[MACE-MPA-0 (machine-learned potential)] chalcopyrite MgSiP2: atomic volume = 21.2 Å3/atom [lab value: volume 20.65 Å³/atom (diffraction)]
[r2SCAN+D3(BJ)+SOC] TiSnPtS6 (space group R3), at 6 GPa: atomic volume = 18.4 Å3/atom
[r2SCAN meta-GGA] CoKO2 (space group P4/nmm) (remark: not the ground state): atomic volume = 14.3 Å3/atom [lab value: volume 14.36 Å³/atom (diffraction)]
[mBEEF] CdSiS3 (space group R-3): atomic volume = 19.2 Å3/atom